DFT results

We ran SevenNet-0+D3(BJ) (machine-learned potential) on Lu4Ti3O12 (R-3) and found that its frequency of the lowest Γ-point optical mode (negative values denote imaginary frequencies) is 26.13 cm⁻¹.

When D022 Al3Ti (at p = 3 GPa) is calculated with DFT-PBE, the N(E) within ~0.2 eV of EF is 0.421 states/eV per atom and the avg. Fermi velocity vF is 4.703 10⁵ m/s.

When ZnMgO2 (Cm) (uniaxial strain ε = -2% along [100]) is calculated with rigid-ion Morse (force field), the mean atomic volume is 11.8 Å3/atom.

We ran DFT (LDA) on NbGaK8O8 (C2/m) (remark: doubtful: it relaxed to a cell whose proportions differ from the given one's by over 8%) and found that its mean atomic volume is 17.7 Å3/atom.

When C1b PtMnSb is calculated with PET-OMat-S (machine-learned potential), the frequency of the lowest Γ-point optical mode (negative values denote imaginary frequencies) is 161.0 cm⁻¹.

We ran DFT-PBE on a two-dimensional (2D) nanosheet of Bi2Te2S and found that its hole eff. mass (directional harmonic avg.) is 0.360 m_0.

We ran MACE-MPA-0 (machine-learned potential) on Al2PtCo (Imm2) and found that its frequency of the lowest Γ-point optical mode (negative values denote imaginary frequencies) is 76.17 cm⁻¹.

When Al2BiLaO6 (P4/nbm) is calculated with PBE+D3(BJ) (remark: doubtful: it includes the strain energy of another functional's geometry), the formation energy is -2.81 eV per atom.

We ran MEAM (force field) on rock salt NbC (Fm-3m) (-2.4% (001) biaxial strain, out-of-plane dimension fixed) (remark: without LO-TO splitting) and found that its highest optical phonon frequency at Γ is 556 cm⁻¹. Measurements on unstrained NbC (Fm-3m) find a zone-centre TO phonon of 17 THz, or 567 cm⁻¹ (zone-centre optical mode, TO and LO not distinguished).

We ran RPBE on NbMoO5 (Amm2) (-1.5% uniaxial strain along [001]) and found that its magnetic moment is 0.10 μ_B/atom.

We ran DFT-PBEsol on ScZrTaV (Pmm2) (+2.25% biaxial strain in the (001) plane) and found that its N(E) within ~0.2 eV of EF is 1.186 states/eV per atom, its avg. Fermi velocity vF is 2.955 10⁵ m/s, its energy relative to the unstrained structure is 10.88 meV atom⁻¹ and its mean biaxial stress (tension positive) is 4.011 GPa.

When Ga2InSc2N5 (R-3m) is calculated with PET-OMat-S (machine-learned potential), the formation energy is -0.70 eV per atom.

When Al2PSb (R3m) ((0001) plane strained biaxially by +1.6%) is calculated with DFT-PBEsol, the unit cell dimension a is 4.172 Å, the lattice parameter c is 20.07 Å, the mass per unit volume is 3.403 g/cm^3, the mean NN distance is 2.463 Å, the shortest P nearest-neighbour distance is 2.373 Å and the d_max from P to its first coordination shell is 2.495 Å.

When B1 RbI is calculated with DFT-r2SCAN, the mass per unit volume is 3.476 g/cm^3, the mean NN distance is 3.702 Å, the unit cell dimension a is 7.404 Å and the average nearest-neighbor distance at the 6-coordinate Rb site is 3.702 Å. Experimentally, RbI (Fm-3m) has a density of 3.5 g/cm³ (initial density of shock-compression sample) and a = 7.34 Å (rock-salt, 298 K, powder X-ray diffraction).

We ran DFT-PBEsol on SnTiPb2O6 (Pmm2) and found that its mean atomic volume is 13.5 Å3/atom.

When TiScO3 (R-3c) is calculated with DFT-r2SCAN, the N(E) within ~0.2 eV of EF is 0.163 states/eV per atom, the spin polarisation in the vicinity of the Fermi level is 99.49 % and the largest atomic spin magnetic moment is 0.596 Bohr magnetons.

We ran PBEsol+D3(BJ) on a sheet of InGaSSe (+1% uniaxial strain along a shortest lattice vector) and found that its hole eff. mass (directional harmonic avg.) is 0.274 m_0, its energy relative to the unstrained structure is 0.574 meV atom⁻¹ and its uniaxial stress as force per unit width (positive for tension) is 0.590 N/m.

We ran PW91 on TiNaO3 (P4mm) and found that its N(E) within ~0.2 eV of EF is 0.616 states/eV per atom, its elastic stiffness coefficient c11 is 141.5 GPa, its elastic stiffness coefficient c12 is 47.60 GPa, its elastic stiffness coefficient c13 is 38.84 GPa, its elastic stiffness coefficient c33 is 59.26 GPa and its elastic stiffness coefficient c44 is 3.78 GPa.

When ScB5N6 (P3m1) (lattice fixed to that of AlB5N6) is calculated with DFT (LDA) (remark: doubtful), the N(E) within ~0.4 eV of EF is 0.103 states/eV per atom.

We ran DFT-PBE on Zr5SnN8 (F-43m) and found that its mean atomic volume is 13.7 Å3/atom.

When AlPtCo2 (Pmmm) ((100) plane strained biaxially by -0.8%) is calculated with DFT-PBEsol, the N(E) within ~0.2 eV of EF is 1.161 states/eV per atom, the avg. Fermi velocity vF is 2.323 10⁵ m/s, the spin polarisation in the vicinity of the Fermi level is -61.75 %, the largest atomic spin magnetic moment is 1.129 Bohr magnetons, the energy relative to the unstrained structure is 2.225 meV atom⁻¹ and the mean biaxial stress (tension positive) is -3.593 GPa.

When GaMnCu2Se4 (I-4) (uniaxial strain ε = -1% along [001]) is calculated with DFT-PBEsol, the magnetic moment is 0.50 μ_B/atom.

We ran PET-OMAD-S (machine-learned potential) on wurtzite HgTe (P63mc) and found that its mean atomic volume is 34.6 Å3/atom. In the lab, HgTe (F-43m) shows a volume of 33.70 Å³/atom (diffraction).

When K2HgF2Cl2 (I4/mmm) is calculated with DFT-PBEsol, the conduction-band effective mass is 0.68 m_0.

We ran DFT-PBEsol on Ti8N5 (P-4m2) ((100) plane strained biaxially by -1.5%) and found that its N(E) within ~0.4 eV of EF is 0.542 states/eV per atom, its energy relative to the unstrained structure is 6.280 meV atom⁻¹ and its mean biaxial stress (tension positive) is -6.112 GPa.

When NbTi5C3N3 (P3m1) (uniaxial strain ε = -3% along [1-100]) is calculated with DFT-PBE, the mean atomic volume is 9.9 Å3/atom.

We ran DFT-PBEsol on antiperovskite CdCNi3 (Pm-3m) (remark: doubtful: it includes the strain energy of another functional's geometry) and found that its formation energy is -0.01 eV per atom.

When Ni2Pt4Ge2Si (Amm2) ((001) plane strained biaxially by -3%) is calculated with rSCAN, the N(E) within ~0.2 eV of EF is 0.214 states/eV per atom.

We ran MS2 on a two-dimensional (2D) nanosheet of HfS2 and found that its conduction-band effective mass is 0.45 m_0.

When Cd7Sn (P4/mmm) (+3% shear strain between [001] and [100]) is calculated with DFT-PBEsol (remark: doubtful), the energy relative to the unstrained structure is -0.656 meV atom⁻¹.

We ran DFT (LDA) on Cd5SeTe4 (I-4) (+4.5% axial strain along [110] at fixed cross-section) and found that its theoretical Eg is 0.30 eV. Experiment gives unstrained Cd5SeTe4 (alloy, F-43m) a band gap of 1.43 eV (photoluminescence).

When 2H-WSSe ((0001) plane strained biaxially by +1%) is calculated with HSE06@PBE, the theoretical Eg^dir is 1.992 eV. Experimentally, WSSe (alloy, P63/mmc) has an optical gap of 1.77 eV (1 layer, micro-photoluminescence peak).